DFT results

formula & space group & case & measured & method & remark & largest on-site spin moment [μ_B] \\
\hline
tetragonal CoFe4(001) surface & #139 & 21.1 Å film & - & DFT (PBEsol) & - & 2.883 \\
CoCr3S4Br4 & - & two-dimensional crystal & - & r2SCAN meta-GGA & - & 3.041 \\
molysite (iron trichloride) & - & two-dimensional crystal, 1 layer & - & DFT-LDA & not the ground state & 3.679 \\
rhombohedral chromic bromide & - & two-dimensional crystal, 2 layers & - & SCAN & - & 2.973 \\
tetragonal NiSr2TeO6 & #87 & - & - & DFT (PBEsol) & not the ground state & 1.539 \\
monoclinic Zn3S2Se & #8 & neutral zinc monovacancy (V(Zn)) (site 1 of 6), 36-atom cell & - & DFT (PBEsol) & - & 0.003 \\
cubic AlCoMn2 & #216 & - & - & DFT (PBE) & doubtful: the moment doesn't fit the electron count, so bands are partly filled on this k-mesh & 3.142 \\
trigonal FeCuOSe(11-20) surface & #156 & 7.0 Å film & - & DFT (PBE) & not the ground state & 3.226 \\
orthorhombic Cu5Ni5Ce2 & #38 & - & - & DFT (PBE) & - & 0.258 \\
orthorhombic Sn2GeSiO8 & #35 & bismuth-on-tin substitution (Bi(Sn)) (site 1 of 2), 1 in 8 & - & r2SCAN meta-GGA & - & 0.128 \\
orthorhombic MnNaK5Cl8 & #71 & - & - & HSE06 hybrid DFT & - & 4.496 \\
cubic FeMgCaH6 & #216 & aluminum-on-iron substitution (Al(Fe)), 1 in 4 & - & r2SCAN meta-GGA & - & 0.258 \\
TiNbO4 & F222 & - & - & HSE03 & - & 0.444 \\
rutile-type chromium(IV) oxide(100) surface & - & 8.8 Å film & - & DFT (PBEsol) & doubtful: differences from other cells or methods may come from unequal k-meshes, smearings or other settings & 1.742 \\
rhombohedral CrInO3 & #161 & - & CrInO3 (Pnma): ordered moment 2.5 μB (for Cr, at 1.5 K, by neutron diffraction, on a polycrystal) & DFT (PBEsol) & - & 2.798 \\
orthorhombic W2VTiO10 & #25 & - & - & r2SCAN meta-GGA & - & 0.693 \\